{"formula": "body-centered cubic Li", "case": "-1.6% isotropic strain within the (001) plane", "xc": "r²SCAN", "resistivity times mean free path, ρλ (in the basal plane) [10⁻¹⁶ Ω m²]": 9.671, "resistivity times mean free path, ρλ (along c) [10⁻¹⁶ Ω m²]": 9.701, "energy relative to the unstrained cell [meV/atom]": -0.284, "mean in-plane stress, positive in tension [GPa]": 0.032}
{"formula": "zinc-blende InSb", "xc": "PET-OMAD-S (machine-learned potential)", "bulk modulus [GPa]": 49, "experiment": "bulk modulus 46.9 GPa"}
{"formula": "AlB2-type ZrB2", "sg": "No. 191", "xc": "PBEsol", "formation energy [eV per atom]": -1.08, "experiment": "formation enthalpy -324 kJ/mol (298 K)"}
{"formula": "CaCu5-type LaCu5", "xc": "AM05", "density of states within about 0.2 eV of the Fermi level [states/eV per atom]": 0.661}
{"formula": "GaAl3N4", "sg": "No. 115", "xc": "PBEsol", "bulk modulus [GPa]": 199}
{"formula": "ZnTe", "sg": "F-43m", "case": "at 4.5 GPa", "xc": "PBEsol", "remark": "without LO-TO splitting", "highest zone-center phonon frequency [cm⁻¹]": 206, "experiment": "ZnTe (zinc blende, F-43m) at ambient pressure: highest zone-centre phonon 177 cm⁻¹ (single crystal, 300 K, off-resonance Raman)"}
{"formula": "OsAl", "sg": "No. 221", "xc": "LAK", "volume [Å³ per atom]": 13.6}
{"formula": "TaRhAl2", "sg": "No. 123", "xc": "PBEsol", "remark": "without LO-TO splitting", "highest zone-center phonon frequency [cm⁻¹]": 362}